| crystal | space group | case | expt. | theory | remark | result |
|---|---|---|---|---|---|---|
| NaSbO3 | Ima2 | - | NaSbO3 (R-3): density 4.8 g/cm³ (powder, commercial grade, about 95% pure) | DFT-r2SCAN | - | density 3.69 g cm⁻³; decomposition energy (negative if stable) 357 meV per atom; crystal binding energy relative to isolated atoms 3.86 eV atom⁻¹ |
| Ni9Mn4Hf3 | P-3m1, no. 164 | - | - | DFT-r2SCAN | the magnetic order is undecided | maximum on-site magnetic moment 3.76 μB; magnetization 0.38 T; magnitude of the spin polarization at the Fermi level 60 %; min(E_non-FM) − EFM -126 meV per magnetic atom |
| Mo2HfO5 | Cc, no. 9 | - | - | DFT-r2SCAN | - | atomic volume 11.5 Å^3/atom |
| HgPt | P6/mmm, no. 191 | (10-10) slab | - | DFT-r2SCAN | - | surface energy 0.96 J m⁻² |
| vanadium pentoxide | Pnma, no. 62 | - | V2O5 (Pmmn): volume 12.91 Å³/atom (diffraction) | r2SCANh | - | atomic volume 12.8 Å^3/atom |
| Fe3Zn3As4 | P-4m2 | - | - | r2SCAN+rVV10 | - | maximum on-site magnetic moment 2.99 μB; magnetization 0.00 T; min(E_non-FM) − EFM -132 meV per magnetic atom |
| Ni5MgAs4 | Pmmn, no. 59 | - | - | r2SCAN+rVV10 | - | density 7.28 g cm⁻³; decomposition energy (negative if stable) 73 meV per atom; crystal binding energy relative to isolated atoms 4.18 eV atom⁻¹; density of states at the Fermi energy 0.37 per eV per atom |
| o'-phosphorus pentoxide | - | - | - | DD-RSH-CAM | - | theoretical excess of the smallest direct bandgap over the fundamental bandgap at the DD-RSH-CAM level 0.00 eV |
| Nb2AlN3 | P63/mmc, no. 194 | - | - | DFT-r2SCAN | - | B0 316 GPa |
| rutile manganese(II) fluoride | - | - | volume 13.11 Å³/atom (diffraction) | DFT-r2SCAN | - | atomic volume 13.0 Å^3/atom |
| TiW2Ni | Pmm2 | - | - | DFT-r2SCAN | - | E_form -0.14 eV atom⁻¹ |
| AlB8 | P-1, no. 2 | - | - | DFT-r2SCAN | - | density 2.63 g cm⁻³; decomposition energy (negative if stable) 16 meV per atom; crystal binding energy relative to isolated atoms 5.93 eV atom⁻¹; density of states at the Fermi energy 0.04 per eV per atom |
| Hf3P2S3 | Cmcm, no. 63 | - | - | r2SCAN+rVV10 | - | magnetic moment 0.00 μB/atom |
| MnO2 | P-31m | - | MnO2 (rutile, P42/mnm): ordered moment 2.34 μB (for Mn, neutron scattering) | r2SCAN+U | - | maximum on-site magnetic moment 2.58 μB; magnetization 0.00 T; min(E_non-FM) − EFM -29.1 meV per magnetic atom |
| Sn2Ba2Te | R-3m, no. 166 | - | - | DFT-r2SCAN | - | magnetic moment 0.00 μB/atom |
| Hf2PbSrO6 | R3, no. 146 | - | - | DFT-r2SCAN | - | density 8.95 g cm⁻³; decomposition energy (negative if stable) 15 meV per atom; crystal binding energy relative to isolated atoms 6.64 eV atom⁻¹ |
| Si4C4HCl | P3m1, no. 156 | - | - | DFT-r2SCAN | - | magnetic moment 0.00 μB/atom |
| Zr2Mn2YLi3N6 | P3m1, no. 156 | - | - | DFT-r2SCAN | - | E_form -1.18 eV atom⁻¹ |
| Cd2MgAs2 | P42/nmc, no. 137 | - | - | r2SCAN+rVV10 | - | magnetic moment 0.00 μB/atom |
| MnMgN2 | Pna21, no. 33 | spin polarization neglected | - | DFT-r2SCAN | - | atomic volume 11.1 Å^3/atom |
| Fe6TeO12 | R-3, no. 148 | (0001) slab | - | DFT-r2SCAN | - | valence band maximum below the vacuum level 6.76 eV |
| V2GaO4 | I-4m2, no. 119 | - | - | DFT-HSE06 | - | theoretical smallest direct band-gap energy Eg,dir 1.07 eV; density 5.37 g cm⁻³; decomposition energy (negative if stable) -12 meV per atom |
| BeCo2 | I4/mcm, no. 140 | double counting: fixed, bands: pbesol, kelvin: 600 | - | PBEsol+DMFT at 600 K with a fixed double counting, paramagnetic | - | DMFT gap in the paramagnetic phase 0.0 eV; effective mass enhancement from dynamical mean-field theory 1.95; DMFT Sommerfeld coefficient Cel/T per formula unit 50.5 mJ/(mol K²); largest long-time local moment (z component, paramagnetic DMFT) 0.60 μB; max. local √⟨m_z²⟩ (DMFT) 1.48 μB |
| CuMg2O3 | Immm | - | - | r2SCAN+U | - | E_form -2.24 eV atom⁻¹ |
| Sc2Ca2O5 | P-3m1, no. 164 | - | - | DFT-r2SCAN | - | density 3.76 g cm⁻³; decomposition energy (negative if stable) 143 meV per atom; crystal binding energy relative to isolated atoms 6.38 eV atom⁻¹ |
| Heusler SnTiRu2 | Fm-3m, no. 225 | - | - | DFT-r2SCAN | - | G 123 GPa; Young's modulus 312 GPa |
| RhCo2 | P63/mmc, no. 194 | - | - | DFT-r2SCAN | - | magnetic moment 1.62 μB/atom |
| vanadium sesquioxide | C2/c, no. 15 | u: 7.5, double counting: following, kelvin: 600 | - | r2SCAN+DMFT at 600 K with U = 7.5 eV | - | magnetic-ion PDOS normalized to the total DOS at the poorer DMFT gap edge (0 when the gap is absent or determined by a wide band) 90 % |
| SnGeTe2 | Pm, no. 6 | - | - | r2SCAN+rVV10 | - | atomic volume 30.1 Å^3/atom |
| Au2O3Se3S | P1, no. 1 | - | - | r2SCAN+rVV10 | - | atomic volume 20.9 Å^3/atom |
| ZnCr2ZrSe6 | Pmma | - | - | r2SCAN+rVV10 | - | atomic volume 22.2 Å^3/atom |
| CoMn3Hf2 | P63/mmc, no. 194 | - | - | DFT-r2SCAN | - | density 10.43 g cm⁻³; decomposition energy (negative if stable) 46 meV per atom; crystal binding energy relative to isolated atoms 4.73 eV atom⁻¹; density of states at the Fermi energy 0.40 per eV per atom |